Simulation summary

compound & symmetry & case & observed & functional & remark & result \\
\hline
tetragonal SrC2 & - & - & formation enthalpy -18 kcal/mol (298 K) & MACE-MPA-0 (machine-learned potential) & - & E_form -0.1 eV/atom \\
trigonal MgPbSeTe & P3m1, No. 156 & P = 1.5 GPa & - & GW (G0W0@PBE) & - & calculated band-gap energy 1.2 eV \\
tetragonal CrNbN2 & P4/mmm, No. 123 & uniaxial [100] strain of +3%, laterally clamped & - & r²SCAN & - & N(E) within ~0.2 eV of EF 0.460 states/eV per atom; average Fermi velocity 5.721 10⁵ m/s; spin polarization P close to the Fermi level 19.26 %; max. atomic spin moment ms 2.977 Bohr magnetons \\
hexagonal AgIn5Te3 & P-62m, No. 189 & - & - & PBEsol & - & N(E) within ~0.2 eV of EF 0.363 states/eV per atom \\
monoclinic AlGaInAs3 & Cm, No. 8 & - & - & LDA & doubtful: the gap is so narrow that the bands may be crossed or inverted & calculated minimum direct band gap 0.018 eV \\
Ti2Mo9Cu & C2/m & - & - & PBEsol & - & volume per atom 15 Å^3/atom \\
Ti & Fm-3m & - & Ti (P63/mmc): Debye temperature 420 K (compiled low-temperature limit) & GFN1-xTB (tight binding) & - & elastic Debye temperature θD 473.4 K \\
trigonal Ta2HfC2Si & P-3m1, No. 164 & P = 5 GPa & - & r²SCAN & - & lattice constant a 3.143 angstrom; c 9.252 angstrom; D_calc 12.43 g/cm^3; mean nearest-neighbor separation 2.277 angstrom; smallest first-neighbour distance of tantalum 2.156 angstrom; maximum first-shell bond length around tantalum 2.156 angstrom \\
delta-GaSe & - & - & GaSe (phase not stated): formation enthalpy -38 kcal/mol, or -0.824 eV/atom (298 K) & PBE+D3(BJ) & - & E_form -0.6 eV/atom \\
monoclinic NiFeB8 & C2/m, No. 12 & - & - & PBEsol & - & E_form 0.0 eV/atom \\
InGa5N6 & P31m & +2% biaxial strain in the (10-10) plane & - & PBEsol & - & c 5.370 angstrom; D_calc 6.159 g/cm^3; mean nearest-neighbor separation 1.974 angstrom; smallest first-neighbour distance of gallium 1.935 angstrom; maximum first-shell bond length around gallium 1.998 angstrom; out-of-plane strain ε⊥ for the (10-10) orientation -1.246 % \\
orthorhombic ordered Hf0.5Ti0.5Si & Pmn2_1, No. 31 & uniaxial [100] strain of +2%, laterally clamped & - & SevenNet-0 (machine-learned potential) & - & total energy per atom referenced to zero strain 4.260 meV per atom; uniaxial stress σ (positive in tension) 4.168 GPa \\
tetragonal ordered InP0.5As0.5 & P-4m2, No. 115 & P = 0.5 GPa & - & PBEsol & - & lattice constant a 4.215 angstrom; c 5.947 angstrom; D_calc 5.273 g/cm^3; mean nearest-neighbor separation 2.565 angstrom; smallest first-neighbour distance of indium 2.551 angstrom; maximum first-shell bond length around indium 2.608 angstrom \\
orthorhombic SnAuNi2 & Cmcm, No. 63 & -2.4% strain applied along the [100] axis & - & PET-MAD-S 1.6 (machine-learned potential) & - & total energy per atom referenced to zero strain 0.904 meV per atom; uniaxial stress σ (positive in tension) -0.930 GPa \\
cubic SnAg2Li & Pm-3m, No. 221 & - & SnAg2Li (Fm-3m): volume 17.90 Å³/atom (293 K, diffraction) & PBEsol & - & volume per atom 18 Å^3/atom \\
K3FeNi2F9 & P63/mmc & - & - & PBE+U & - & max. atomic spin moment ms 3.760 Bohr magnetons \\
orthorhombic W3NbSe8 & Imm2, No. 44 & P = 2 GPa & - & GFN1-xTB (tight binding) & - & volume per atom 18 Å^3/atom \\
cubic TiGe & F-43m, No. 216 & - & - & r²SCAN & doubtful: the cell is unstable against strain in DFT & elastic modulus C11 58.07 GPa; elastic modulus C12 70.63 GPa; elastic modulus C44 -5.11 GPa \\
rhombohedral Bi2S3 & R-3m, No. 166 & (0001)-plane biaxial strain: +1.5%, cell clamped out of plane & - & optB88-vdW & - & total energy per atom referenced to zero strain 4.304 meV per atom; average in-plane normal stress (+ tensile, − compressive) 1.652 GPa \\
tetragonal Sn2Ag3Cu3 & P4mm, No. 99 & P = 10 GPa & - & PBE & - & lattice constant a 3.250 angstrom; c 12.01 angstrom; D_calc 9.839 g/cm^3; mean nearest-neighbor separation 2.706 angstrom; smallest first-neighbour distance of copper 2.663 angstrom; maximum first-shell bond length around copper 3.250 angstrom \\
orthorhombic Ni6Pt3Fe2Mn & Pmm2, No. 25 & (100)-plane biaxial strain: +3.6%, cell clamped out of plane & - & PBEsol & - & mean nearest-neighbor separation 2.559 angstrom; smallest first-neighbour distance of iron 2.482 angstrom; maximum first-shell bond length around iron 2.669 angstrom \\
CuAu-I ordered In0.5Ga0.5As & - & (001)-plane biaxial strain: +1.5%, cell clamped out of plane & - & PBE & without LO-TO splitting & maximum zone-center phonon frequency (no LO-TO splitting) 213 1/cm \\
tetragonal SnAuAg & I4/mmm, No. 139 & -3% strain applied along the [110] axis & - & PBEsol & - & volume per atom 20 Å^3/atom \\
SnHfSi2O8 & Imm2 & on the lattice of SnGeSi2O8 & - & mBJ & - & calculated minimum direct band gap 5.535 eV \\
CaBAs & C2/m & -3.6% biaxial strain in the (001) plane, other dimensions held & - & AM05 & - & N(E) within ~0.2 eV of EF 0.715 states/eV per atom \\
rhombohedral Zr3Ge3N8 & R3, No. 146 & (0001) biaxial strain, ε = -2% & - & r²SCAN & doubtful & direction-averaged hole mass mh (harmonic mean) 2.526 m₀ \\
hexagonal W3NbS8 & P-6m2, No. 187 & (0001) biaxial strain, ε = -1% & - & GFN1-xTB (tight binding) & - & volume per atom 17 Å^3/atom \\
cubic CoZrAs & F-43m, No. 216 & - & - & WC & - & volume per atom 16 Å^3/atom \\
h-BN & P63/mmc & +1% uniaxial strain along [0001] & BN (hexagonal (layered), P63/mmc): smallest direct gap 6.42 eV (film, 300 K, photocurrent excitation spectroscopy) & rev-vdW-DF2 & - & calculated minimum direct band gap 3.570 eV \\
YAlN2 & P-6m2 & - & - & SevenNet-l3i5+D3(BJ) (machine-learned potential) & - & softest optical mode frequency at q = 0 (negative if unstable) -382.9 1/cm \\
monoclinic Ni5FeO6 & C2/m, No. 12 & (001) biaxial strain, ε = +2% & - & SevenNet-0 (machine-learned potential) & not the ground state & total energy per atom referenced to zero strain 5.780 meV per atom; average in-plane normal stress (+ tensile, − compressive) 4.862 GPa \\
MgW & Cmmm & - & - & PET-OMat-S (machine-learned potential) & - & softest optical mode frequency at q = 0 (negative if unstable) 107.5 1/cm \\